Formula  Symmetry  Case  Functional  Volume [Å3/atom]  expt.
PbZrO₂Se  P4/mmm, no. 123  at a pressure of 5 GPa  MACE-MPA-0 (machine-learned potential)  18.8  -
Fe3Ni2  P4/mmm  -0.75% biaxial strain in the (100) plane  EAM (force field)  11.3  -
TiTa₂Nb₂Ru₅ intermetallic  P4/mmm, no. 123  at a pressure of 7.5 GPa  DFT-r2SCAN  15.1  -
Pt₂Ni₂SiGe₃  Pm, no. 6  -1.5% (001) biaxial strain  DFT-PBE  14.9  -
Hf₄CN₃  Pm3̄m, no. 221  -0.5% (001) biaxial strain  PET-MAD-S 1.6 (machine-learned potential)  11.8  -
rubidium palladium selenide (Rb₂Pd₃Se₄)  Fddd, no. 70  -  rev-vdW-DF2  27.1  -
lithium iron zinc arsenide (LiFe₂ZnAs₂)  P4mm, no. 99  +2% [001] uniaxial strain  MACE-MPA-0 (machine-learned potential)  14.5  -
zinc-blende ZnSe  F-43m  -  Stillinger-Weber (force field)  22.8  volume 22.76 Å³/atom (diffraction)